Simulation summary

Calculations on L12 Fe3Ga [Pm-3m] (+2% uniaxial strain along [110]) with OFR2 yield a mean atomic volume of 12 Å3/atom. As measured, unstrained Fe3Ga (Pm-3m) has a volume of 12.45 Å³/atom (diffraction).
Calculations on tetragonal CuV<sub>2</sub>Si<sub>2</sub> [P4/mbm] with DFT-r2SCAN (remark: doubtful: two programs disagree under PBEsol) yield an extinction coefficient k at 589 nm of 2.885.